{"formula": "CaZn2S2Te", "sg": "Imm2, #44", "xc": "GGA-PBE", "remark": "doubtful", "mean electronic relative permittivity": 5.969, "long-wavelength refractive index (mean over directions)": 2.443}
{"formula": "LiCuSi2", "sg": "Cmcm", "xc": "MACE-MPA-0 (machine-learned potential)", "bulk modulus [GPa]": 68}
{"formula": "beta-GaAlO3", "sg": "C2/m", "xc": "GGA-PBEsol", "hole mass (harmonic mean over directions) [m_e]": 4.667}
{"formula": "HgO", "sg": "P3221", "case": "+1.5% biaxial strain in the (0001) plane", "xc": "PBE+D3(BJ)", "lattice constant a [Å]": 3.704, "lattice constant c [Å]": 8.721, "density [g/cm³]": 10.41, "mean distance to the nearest neighbour [Å]": 2.069, "shortest distance from O to its first shell of neighbours [Å]": 2.069, "longest distance from O to its first shell of neighbours [Å]": 2.069, "experiment": "unstrained HgO (P3121): a = 3.577, c = 8.681 Å (diffraction); unstrained HgO (trigonal, P3121): density 11.14 g/cm³"}
{"formula": "15R-SiC", "sg": "R3m, #160", "case": "+0.5% biaxial strain in the (0001) plane", "xc": "r2SCAN meta-GGA", "mean electron effective mass [m_e]": 0.35, "experiment": "unstrained SiC (15R, R3m): electron mass 1 m_e"}
{"formula": "MgZn5O6", "sg": "P3m1, #156", "xc": "PBE+D3(BJ)", "calculated band gap [eV]": 0.97}
{"formula": "In2AlGaSSe3", "sg": "P3m1, #156", "case": "-1.6% uniaxial strain along [1-100]", "xc": "PBE+D3(BJ)", "volume [Å³/atom]": 25.8}
{"formula": "TaRuSi", "sg": "Ima2, #46", "case": "+1% biaxial strain in the (001) plane", "xc": "GGA-PBEsol", "density of states within about 0.4 eV of the Fermi level [states/eV per atom]": 0.686, "energy relative to the unstrained cell [meV/atom]": 3.275, "mean in-plane stress, positive in tension [GPa]": 3.778}
{"formula": "CuBi", "sg": "P63/mmc, #194", "xc": "GGA-PBEsol", "volume [Å³/atom]": 20.8}
{"formula": "MgIrP2", "sg": "R3m", "xc": "GGA-PBE", "formation energy [eV/atom]": -0.19}
{"formula": "In2PSb", "sg": "P-4m2", "xc": "MACE-MPA-0+D3(BJ) (machine-learned potential)", "formation energy [eV/atom]": -0.08}
{"formula": "Y2Sc2InN5", "sg": "R3m, #160", "xc": "PET-OMAD-S (machine-learned potential)", "lowest optical phonon at the zone centre (negative if imaginary) [cm⁻¹]": 86.69}
{"formula": "La2MnFeO6", "sg": "P4/mmm", "case": "at 5 GPa", "xc": "GGA-PBEsol", "calculated band gap [eV]": 0.00}
{"formula": "CuO", "sg": "Cmce", "case": "+2.4% biaxial strain in the (001) plane", "xc": "r2SCAN+rVV10", "density of states within about 0.2 eV of the Fermi level [states/eV per atom]": 0.633}
{"formula": "NbWCN", "sg": "Pmm2, #25", "case": "+2.25% shear strain between [001] and [010]", "xc": "PET-OMAD-S (machine-learned potential)", "energy relative to the unstrained cell [meV/atom]": 3.109, "shear stress [GPa]": 4.220}
{"formula": "ZrPtS4", "case": "2D sheet, +1.6% uniaxial strain along a shortest lattice vector", "xc": "GGA-PBEsol", "ionization energy [eV]": 6.10}